Calculated properties

[HSE06 fit to orders, Monte Carlo] α-CuV2O6 (space group P-1), transition: Néel (remark: from a model that lacks a coupling along its rows): Néel temperature by the fit to orders in HSE06 = 8 K [lab value: Néel temperature = 22.4 K (α)]
[r²SCAN] CaPd3P2 (201) surface (space group No. 12): surface energy = 1.01 J/m²
[r²SCAN] ordered Sr0.25Ca0.75O (space group No. 221): bulk modulus = 110 GPa
[r2SCANh] Sr2FeH6 (space group Fm-3m): calculated least direct gap = 3.16 eV, density = 3.90 g/cm³, energy above competing phases = -134 meV/atom
[r²SCAN] SrCu2S2 (space group No. 164): bulk modulus = 77 GPa
[r2SCAN+rVV10] CrSe2 (chromium diselenide) (space group No. 164): volume = 20.3 Å³ per atom
[r²SCAN] Sr2BeO3 (space group No. 64): volume = 13.2 Å³ per atom
[r2SCAN with independent particles and HSE06's gap, at 589 nm] Y2TiWO8 (space group No. 5), gap: HSE06, wavelength: 589, thickness: 500: refractive index at 589 nm, if that lies below the direct gap = 2.17, birefringence at 589 nm, if that lies below the direct gap = 0.126
[r²SCAN] SrCa2P2 (space group No. 164): volume = 28.6 Å³ per atom
[r2SCAN+rVV10] spinel cadmium indate: energy of formation = -1.75 eV per atom
[r²SCAN] YAu (space group No. 63): density = 9.98 g/cm³, cohesive energy = 4.73 eV/atom, states at Fermi level = 0.715 per eV per atom
[r2SCAN+U] SnVO4 (space group No. 109): volume = 11.0 Å³ per atom
[PBEsol+DMFT at 600 K with a fixed double counting, paramagnetic] Fe5GeB2 (space group I4/mcm): paramagnet's gap by DMFT = 0.0 eV, mass enhancement by DMFT = 2.90, electronic heat capacity coefficient γ by DMFT, per formula unit = 120.9 mJ/(mol K²), largest instantaneous local moment along one axis by DMFT = 2.12 μB, paramagnet's largest lasting local moment along one axis by DMFT = 1.35 μB
[the RPA on the volume (on r2SCAN's orbitals)] RbAg3Te2 (space group No. 12): volume by the RPA = 28.06 Å³ per atom [lab value: volume = 28.47 Å³/atom (diffraction)]
[r2SCAN+rVV10] GeS2 (space group Ibam), (110) surface: surface energy = 0.12 J/m²
[G0W0 from r2SCAN] KLiTiF6 (space group No. 149): calculated excess of the least direct gap over the band gap by G0W0, before the exciton = 0.00 eV
[r²SCAN] Tl4SiS4 (021) surface (space group No. 9): surface energy = 0.15 J/m²
[HSE06 fit to orders, Monte Carlo] YMoO3 (space group Pnma), transition: Néel: Néel temperature by the fit to orders in HSE06 = 267 K
[r²SCAN] Er2Ni2Al (space group No. 71): volume = 18.0 Å³ per atom
[r2SCAN+rVV10] CsPOS2 (space group No. 52): density = 3.10 g/cm³, energy above competing phases = 24 meV/atom, cohesive energy = 4.04 eV/atom
[r²SCAN] CuZn2AlS4 (110) surface (space group No. 121): surface energy = 0.61 J/m²
[r2SCAN+U] Al2VO5 (space group No. 15): energy of formation = -2.73 eV per atom
[r2SCAN+rVV10] Ga2Te3 (space group Cc), (021) surface: surface energy = 0.49 J/m²
[r²SCAN] AuScO2 (space group No. 194): density = 8.24 g/cm³, energy above competing phases = 17 meV/atom, cohesive energy = 5.71 eV/atom